1. Zr₄TiIn₅ [#123]: r2SCAN (remark: metallic, and in good metals electrons carry most of the heat) B/G 1.82, speed of longitudinal sound waves 4.73 km/s, shear wave velocity 2.67 km/s, Debye velocity 2.97 km/s, characteristic Debye temperature Θ 318 K, minimum lattice thermal conductivity 0.73 W/(m K)
2. TaPt₃ [#59]: r2SCAN closest Ta–Pt contact distance 2.77 Å, shortest Pt–Pt bond length 2.78 Å
3. Mg₂Pt₅Sb [#55]: r2SCAN DOS at the Fermi level 0.43 per eV per atom
4. SrNb₆Sn₆ [#191]: r2SCAN unscreened Drude plasma frequency ħω_p 2.67 eV, smallest principal value of unscreened ħω_p 1.85 eV, lowest volume plasmon energy E_p 16.62 eV, solar-weighted absorptance of an optically thick sample 46 %, light transmittance τ_v of a 10 nm layer 27 %, width of the hyperbolic region 0.00 eV
5. BiAlO3 [P4mm]: r²SCAN shifted to the HSE06 gap+SOC ordinary refractive index at 589 nm 2.52, n (E ∥ c, λ = 589 nm) 2.24
6. Rh₃Se₄ [#12]: r2SCAN average Bader volume per Rh atom 15.5 Å³, average Bader volume per Se atom 20.9 Å³
7. Sr2Mn3As2O2 [I4/mmm]: r2SCAN (remark: metallic, and in good metals electrons carry most of the heat) B/G 1.37, speed of longitudinal sound waves 5.03 km/s, shear wave velocity 3.06 km/s, Debye velocity 3.38 km/s, characteristic Debye temperature Θ 386 K, minimum lattice thermal conductivity 0.91 W/(m K); vs expt.: Debye temperature = 263 K (polycrystal, calorimetric, T^3 term of heat capacity)
8. vanadium(IV) carbonate [#14]: r²SCAN+U average Bader volume per V atom 6.9 Å³, average Bader volume per C atom 3.1 Å³, average Bader volume per O atom 14.2 Å³